Al2AsSb [P-4m2], +0.75% biaxial strain in the (001) plane by HSE06 → computed band-gap energy 1.32 eV
NaCl-type strontium sulfide by TPSS → computed band-gap energy 2.57 eV; vs lab value: band gap 4.1 eV
wurtzite boron phosphide [P6_3mc] by HSE06 → computed band-gap energy 1.70 eV; vs lab value: BP (F-43m): band gap 2.1 eV
TiIn2 [P4/mmm] by r²SCAN → computed band-gap energy 0.00 eV
KCuTe [P4/nmm] by r2SCAN+D3(BJ) → computed band-gap energy 1.03 eV
ZnSe (zinc selenide), P = 1.5 GPa by B3PW91 → computed band-gap energy 2.66 eV; vs lab value: ZnSe (F-43m) at ambient pressure: band gap 2.58 eV (298 K)
Sr2ZnN2 [I4/mmm], under biaxial strain of +2.25% in the (001) plane, other dimensions fixed by vdW-DF-C09 → computed band-gap energy 0.68 eV
K2AuP [Cmcm] by PBEsol0 → computed band-gap energy 1.97 eV
Sc4BiSb3 [Pm-3m] by PBEsol → computed band-gap energy 0.00 eV
Zn2SSe [P-4m2] by PBE0@PBE → computed band-gap energy 3.49 eV
SrPd5 [P6/mmm] by PBE → computed band-gap energy 0.00 eV
hcp Cd [P63/mmc], -0.75% biaxial strain in the (10-10) plane by r²SCAN → computed band-gap energy 0.00 eV; vs lab value: unstrained Cd (P63/mmc): band gap 0 eV (a metal, no gap)
ZnTe [F-43m] by mBJ+SOC → computed band-gap energy 2.29 eV; vs lab value: band gap 2.3 eV (300 K)
Tl2NaRhF6 [Fm-3m] by GW (G₀W₀@PBE) → computed band-gap energy 4.48 eV
Re3Ga [Pm-3n] by PBEsol → computed band-gap energy 0.00 eV
zinc-blende ZnO, uniaxial [001] strain of -2% by PBE0@PBE → computed band-gap energy 3.14 eV; vs lab value: unstrained ZnO (zinc blende, F-43m): band gap 3.27 eV